First-principles data

In experiments on MoS2 (P63/mmc), the density is 5.06 g/cm³ (molybdenite). HSE06+D3 gives MoS2 (space group P6_3/mmc) a theoretical Eg^dir of 2.31 eV, a theoretical density of 5.29 g/cm3 and an E_compound − E_competing phases of 8 meV/atom.
DFT-r2SCAN gives SrTe3O8 (space group P4_2/m) a theoretical Eg^dir of 3.04 eV.
DFT-HSE06 predicts that Sc3IrSe3 (space group Pm-3m) has a theoretical Eg^dir of 0.18 eV.
DFT-r2SCAN gives AgScSi2O6 (space group C2/c) a theoretical Eg^dir of 3.56 eV.
DFT-HSE06 gives TaIrSi (space group F-43m) a theoretical Eg^dir of 2.24 eV, a theoretical density of 12.95 g/cm3 and an E_compound − E_competing phases of 70 meV/atom.
As measured, BN (F-43m) has a density of 3.48 g/cm³ (cubic, zincblende, theoretical density). As measured, BN (hexagonal (h-BN), P63/mmc) has a smallest direct gap of 6.4 eV (film, 300 K, photocurrent spectroscopy). DFT-HSE06 gives BN (space group F-43m) a theoretical Eg^dir of 10.65 eV, a theoretical density of 3.54 g/cm3 and an E_compound − E_competing phases of 41 meV/atom.
DFT-HSE06 gives YP3N6 (space group Fdd2) a theoretical Eg^dir of 4.91 eV, a theoretical Eg (with SOC) of 4.62 eV, a theoretical density of 3.52 g/cm3 and an E_compound − E_competing phases of 43 meV/atom.
DFT-HSE06 predicts that ZrGeO4 (space group I41/amd) has a theoretical Eg^dir of 6.31 eV.
DFT-HSE06 gives InI (space group Fm-3m) a theoretical Eg^dir of 1.53 eV.
r2SCAN+rVV10 predicts that CoSn6IrF6 (space group R-3) has a theoretical Eg^dir of 1.12 eV.
DFT-HSE06 predicts that CsHfO2F (space group P4/mmm) has a theoretical Eg^dir of 4.82 eV and a theoretical Eg (with SOC) of 4.20 eV.
DFT-HSE06 gives In4S3 (space group Pnnm) a theoretical Eg^dir of 1.26 eV, a theoretical density of 4.99 g/cm3 and an E_compound − E_competing phases of 36 meV/atom.
r2SCANh gives Lu2GeO5 (space group Pnnm) a theoretical Eg^dir of 5.00 eV, a theoretical density of 6.50 g/cm3 and an E_compound − E_competing phases of 74 meV/atom.
DFT-HSE06 predicts that Rb2CaSnTe4 (space group I-42m) has a theoretical Eg^dir of 1.96 eV and a theoretical Eg (with SOC) of 1.71 eV.
DFT-HSE06 gives Mg3Ge2Te6 (space group P-31c) a theoretical Eg^dir of 1.64 eV, a theoretical density of 4.96 g/cm3 and an E_compound − E_competing phases of 6 meV/atom.
DFT-HSE06 gives Mg3As2I12 (space group P622) a theoretical Eg^dir of 3.63 eV, a theoretical Eg (with SOC) of 3.24 eV, a theoretical density of 2.45 g/cm3 and an E_compound − E_competing phases of 60 meV/atom.